Benchmark for Pb2Ni(PO4)2 (P21/c)

Volume
- measured: 13.26 Å³/atom (293 K, diffraction)
- calculated, r2SCAN+U: 13.35 Å³/atom